DFT results

According to PBE+U, Mn3AsO7 (R3m) has a largest single-site spin moment (m_max) of 4.010 Bohr magnetons.
At the PET-MAD-S 1.6 (machine-learned potential) level, cubic SrTiO3 (Pm-3m) (+2% biaxial strain in the (001) plane, other dimensions held) shows a strain-induced change in total energy of 11.92 meV per atom and a direction-averaged in-plane stress σip (positive for tension) of 7.623 GPa.
In experiments on Nb3Ga (Pm-3n), the band gap is 0 eV (A15, a metal, no gap). According to vdW-DF-cx, A15 Nb3Ga has a calculated band-gap energy of 0.00 eV.
At the r2SCAN meta-GGA level, Au2Pb (Fd-3m) (-2% biaxial strain in the (001) plane) (remark: doubtful) shows a strain-induced change in total energy of 5.548 meV per atom.
According to PW91, an atomically thin sheet of AgP2BiSe6 (biaxial strain ε∥ = -3%) (remark: doubtful) has an electron affinity χ of 4.11 eV.
At the PBE0 level, orthorhombic NaFeF3 (Cmcm) (ferromagnetic (001) sheets with alternating magnetization) shows a magnetization M of 0.00 μB/atom.
According to SevenNet-l3i5 (machine-learned potential), hexagonal Ni6GaSn (P-6m2) (+3.6% (0001) biaxial strain) has an atomic volume of 12.7 A^3/atom.
According to r2SCAN meta-GGA, tetragonal HfZrCu (I4mm) has a DOS within ~0.2 eV of EF of 0.500 states/eV per atom and a mean Fermi velocity ⟨vF⟩ of 3.957 10⁵ m/s.
According to DFT (PBEsol), ZnN4H8Br2 (C2/m) (+2% biaxial strain in the (001) plane) has a harmonic mean of the directional hole effective masses of 1.627 m₀, a strain-induced change in total energy of 0.872 meV per atom and a direction-averaged in-plane stress σip (positive for tension) of 0.918 GPa.
Experimentally, unstrained Nb3Rh (Pm-3n) has a volume of 16.73 Å³/atom (diffraction). At the DFT (PBEsol) level, Cr3Si-type Nb3Rh (+0.8% (001) biaxial strain) shows an atomic volume of 16.8 A^3/atom.
In the lab, unstrained InTe (tetragonal TlSe-type, I4/mcm) shows a band gap of 0.4 eV (77 K, scanning tunnelling spectroscopy). At the DFT (PBEsol) level, cubic InTe (Fm-3m) (-3% strain applied along the [001] axis) shows a calculated band-gap energy of 0.00 eV.
According to DFT (PBEsol), trigonal Ga5InN4As2 (P3m1) has an atomic volume of 15.1 A^3/atom.